Within hybrid DFT (HSE06), InAl5As5Sb [Cm] (+0.8% uniaxial strain along [010]) is found to have a longest distance from Al to its first shell of neighbours of 2.649 Å and a mean transverse strain of -0.197 %.

PuTl2Cl6 [P-3m1] was studied in DFT (r2SCAN), where its volume equals 29.9 Å³ per atom.

Within PBEsol+SOC, TaFe3 [Fm-3m] is found to have a density of states within about 0.4 eV of the Fermi level of 0.634 states/eV per atom, a largest spin moment on one atom of 2.539 μB and a largest orbital moment on one atom, in size of 0.075 μB.

Within hybrid DFT (HSE06), Ca2SnO4 [I4/mmm] (at 16 GPa) is found to have a volume of 12.5 Å³ per atom. Measurements on Ca2SnO4 (Pbam) at ambient pressure find a volume of 13.02 Å³/atom (diffraction).

Within LAK, GaYBr6 [Fm-3m] is found to have a volume of 38.1 Å³ per atom.

Within DFT (PBEsol), ZrHf2O [Cc] is found to have a bulk modulus of 153 GPa.

Within DFT (LDA), GeSb2S2Te2 [Imm2] is found to have an energy of formation of -0.12 eV per atom.

Within DFT (PBEsol), TaTi5 [P-62m] ([0001] axis strained uniaxially by -1.2%) is found to have a volume of 16.8 Å³ per atom.

Ba3CaCo2O8 [P-3m1] was studied in DFT (PBEsol) (remark: not the ground state), where its volume equals 15.8 Å³ per atom.

Within HISS, C4H9NO4Se [Pc] (under 1 GPa) is found to have a calculated smallest direct gap of 5.884 eV and a hole mass (harmonic mean over directions) of 2.031 m_e.

ScLa4SbSe2 [P2/m] was studied in DFT (PBEsol), where its energy of formation equals -1.07 eV per atom.

Within OFR2, AuNi2Te6 [P-31m] is found to have a density of states within about 0.2 eV of the Fermi level of 0.537 states/eV per atom.

Within DFT (r2SCAN), wurtzite MgTe [P63mc] (+5.4% shear strain between [1-100] and [11-20]) is found to have a hole mass (harmonic mean over directions) of 0.569 m_e, an energy relative to the unstrained cell of 4.026 meV/atom and a shear stress of 0.708 GPa.

Within SevenNet-l3i5 (machine-learned potential), CoP2O6 [P-31m] (at the lattice parameters of CoAs2O6) is found to have a shear modulus (Hill average) of 39.79 GPa, a Young's modulus (Hill average) of 101.3 GPa, an elastic constant C11 of 185.8 GPa, an elastic constant C12 of 108.9 GPa, an elastic constant C13 of -4.90 GPa and an elastic constant C33 of 140.3 GPa.

Within PET-MAD-S 1.6+D3(BJ) (machine-learned potential), C19H14F6N2 [P-1] is found to have a volume of 10.1 Å³ per atom. Experimentally, C19H14F6N2 (P-1) has a volume of 10.38 Å³/atom (90 K, diffraction).

ordered Ba0.25Ca0.75GeO3 [Pm] ((100) biaxial strain, ε = -2.4%) was studied in rigid-ion Morse (force field) (remark: doubtful), where its volume equals 10.5 Å³ per atom.

M-NbGdO4 ((001) biaxial strain, ε = +1%) was studied in DFT (PBEsol), where its net moment equals 1.17 μB per atom.

CH3Br [P21/c] was studied in SOGGA11, where its mean electron mass equals 1.58 electron masses.

Within DFT (r2SCAN), ordered Sn0.5Ge0.5Se0.25Te0.75 [Cm] is found to have a volume of 29.6 Å³ per atom.

Within DFT (PBEsol), MgAg2TeSe4 [Cmmm] is found to have a volume of 21.7 Å³ per atom.

C8H7BrO2Ru [P-1] was studied in r²SCAN+rVV10 (remark: doubtful), where its mean electron mass equals 2.48 electron masses.

Within DFT (r2SCAN), CoLaGe3 [I4mm] is found to have a density of states within about 0.2 eV of the Fermi level of 0.355 states/eV per atom.

VNaCs2I6 [P-3m1] was studied in LAK, where its net moment equals 0.20 μB per atom.

Within HSE06+D3, Xe [Fm-3m] is found to have a calculated smallest direct gap of 7.383 eV, a hole mass (harmonic mean over directions) of 1.995 m_e, a shear modulus (Hill average) of 0.89 GPa, a Young's modulus (Hill average) of 2.28 GPa, an elastic constant C11 of 2.35 GPa and an elastic constant C12 of 1.38 GPa. As measured, Xe (solid, Fm-3m) has a band gap of 9.33 eV.